Simulation summary

La2BiAl3O9 (P-3m1) by DFT (PBE) (remark: without LO-TO splitting) -> highest zone-center phonon frequency 755 cm⁻¹
Sc2V3Sn (P63/mmc) by DFT (PBE) -> net magnetic moment 0.00 μB per atom
ilmenite-type zinc metastannate by PET-MAD-S 1.6 (machine-learned potential) -> bulk modulus 170 GPa
K2ZrMoO6 (P4/mmm), 2 GPa by DFT (r2SCAN) -> change in volume -1.200 %
rock salt lithium iodide by DFT (PBE) -> theoretical smallest direct gap 4.303 eV [expt.: band gap = 6.4 eV]
Sn5Ge7 (C2), +3% biaxial strain in the (010) plane, other dimensions held by hybrid DFT (HSE06) -> theoretical band gap 0.20 eV
ordered Si0.5Ge0.5 (Cm), -0.8% (010) biaxial strain by MACE-MPA-0 (machine-learned potential) -> volume 21.5 Å³ per atom
AuCo4In3 (P-6m2) by DFT (PBEsol) -> density 9.914 g/cm³, mean distance to the nearest neighbour 2.563 Å, lattice constant a 2.889 Å, lattice constant c 18.01 Å, mean distance from the Co site to its 12 nearest neighbours 2.714 Å
Mo3ReS8 (Pmm2), -0.8% (010) biaxial strain by r²SCAN+D3(BJ) -> volume 17.6 Å³ per atom
ordered Ba0.8Ca0.2O (I4/mmm) by DFT (PBE) -> mean electron effective mass 0.53 electron masses
Ge3SiO8 (P2/m), +2% biaxial strain in the (100) plane, other dimensions held by DFT (PBE) -> mean electron effective mass 0.22 electron masses
Sb3N5 (Cmcm) by revTPSS -> theoretical band gap 0.35 eV
2H-tin disulfide by PBEsol+D3 -> volume 21.8 Å³ per atom
ordered ZnS0.5Se0.5 (P3m1), +2% (0001) biaxial strain by SevenNet-0 (machine-learned potential) -> volume 22.5 Å³ per atom
L10 NiFe (P4/mmm) by PBE+rVV10L -> Drude plasma energy (along c) 6.226 eV, resistivity times mean free path, ρλ (mean over directions) 7.150 10⁻¹⁶ Ω m², resistivity times mean free path, ρλ (in the basal plane) 6.795 10⁻¹⁶ Ω m², resistivity times mean free path, ρλ (along c) 7.983 10⁻¹⁶ Ω m²
WAsBr (P-6m2), at 3 GPa by PBE+D3(BJ) -> theoretical band gap 0.00 eV
HfNiGeSi (Pm) by SCAN -> density of states within about 0.2 eV of the Fermi level 0.487 states/eV per atom
Zn2NCl (P3m1) by PET-OMat-S (machine-learned potential) -> bulk modulus 41 GPa
La3Mn3Sb4 (Fdd2) by DFT (PBE) -> net magnetic moment 0.00 μB per atom
Ga5AlN4As2 (P3m1) by DFT (PBEsol) -> elastic constant C44 43.80 GPa, Poisson's ratio (Hill average) 0.292, Vickers hardness (empirical estimate) 8.386 GPa, longitudinal speed of sound in a polycrystal 5.853 km/s, transverse speed of sound in a polycrystal 3.170 km/s, elastic Debye temperature 431.3 K
GeSi2O6 (C2), +0.8% (100) biaxial strain by rigid-ion Morse (force field) -> volume 13.9 Å³ per atom
rutile-type manganese(II) fluoride by MACE-MPA-0 (machine-learned potential) (remark: not the ground state) -> volume 13.9 Å³ per atom [expt.: volume = 13.11 Å³/atom (diffraction)]
LuInSi2O7 (C2) by DFT (PBE) (remark: doubtful: it includes the strain energy of another functional's geometry) -> formation energy -2.72 eV per atom
ordered W0.25Mo0.75S2 (P-6m2), +1% (0001) biaxial strain by LAK -> theoretical band gap 0.90 eV
lead metastannate (Pm-3m), at the lattice parameters of PbTiO3 by PW91 -> mean electron effective mass 0.31 electron masses
wurtzite aluminum arsenide, at the lattice parameters of GaAs by MACE-MPA-0 (machine-learned potential) -> bulk modulus 82 GPa [expt.: unstrained AlAs (zincblende, F-43m): bulk modulus = 77 GPa]
Ca3GeSe4 (Pmmm) by MACE-MPA-0 (machine-learned potential) -> formation energy -1.56 eV per atom
K6MnO4 (P63mc), spins alternating (0001) planes by DFT (r2SCAN) -> volume 18.7 Å³ per atom
cadmium chloride, sheet, uniaxially strained in-plane by +3%, normal to a shortest lattice vector by DFT (PBEsol) -> lowest optical phonon at the zone centre (negative if imaginary) 122.2 cm⁻¹
Li2TaNbO6 (R-3), +1% uniaxial strain along [11-20] by DFT (PBEsol) -> mean transverse strain -0.215 %
Bi3SbS3Te3 (R3m), +1% [1-100] uniaxial strain by PBE+D3(BJ) -> lattice constant a 4.189 Å, lattice constant c 57.20 Å, density 7.081 g/cm³, mean distance to the nearest neighbour 2.911 Å, shortest distance from Bi to its first shell of neighbours 2.751 Å, longest distance from Bi to its first shell of neighbours 3.218 Å
rutile titanium dioxide, +2% [001] uniaxial strain by Buckingham (force field) -> lowest optical phonon at the zone centre (negative if imaginary) 143.6 cm⁻¹